Calculated properties

L12 Pd3Pb / PBEsol / formation energy -0.31 eV atom⁻¹; vs experiment: formation enthalpy = -118.4 kJ/mol (high-temperature direct synthesis calorimetry)
TiTaW2 (No. 35) / rev-vdW-DF2 / formation energy 0.00 eV atom⁻¹
LaCo2B2 (No. 139) / PBEsol / formation energy -0.52 eV atom⁻¹
osbornite (TiN) / PBE / formation energy -1.74 eV atom⁻¹; vs experiment: formation enthalpy = -336.4 kJ/mol (298 K)
wulfenite (PbMoO4) / LDA / formation energy -2.07 eV atom⁻¹; vs experiment: formation enthalpy = -1051.9 kJ/mol (wulfenite, 298.15 K)
HfWMoC3 (No. 156) / r2SCAN / formation energy -0.30 eV atom⁻¹
K4BeP2 (R-3m) / LDA (remark: doubtful: it includes the strain energy of another functional's geometry) / formation energy -0.40 eV atom⁻¹
Heusler LuPd2In (No. 225) / SCAN (remark: doubtful: it includes the strain energy of another functional's geometry) / formation energy -0.92 eV atom⁻¹